C16H8Cl2N6NiO4 (P-1): calculated and measured properties

Volume: experiment: 10.66 Å³/atom (298 K, diffraction) | calculated: r2SCAN+rVV10 10.07 Å³/atom